We ran DFT-r2SCAN on wadeite-type K2HfSi3O9 and found that its atomic volume is 14 Å3/atom.
We ran r2SCAN+rVV10 on zinc-blende ZnTe and found that its theoretical lowest direct bandgap is 1.83 eV. When it is measured, the band gap is 2.39 eV (2 K).
When Sr2PbO4 (strontium orthoplumbate) (space group Pbam) is calculated with DFT-r2SCAN, the r2SCAN electronic dielectric constant is 4.26.
When a (010)-oriented surface of alpha-cadmium(II) chromate (NM calculation) is calculated with DFT-r2SCAN, the surface formation energy is 0.5 J/m².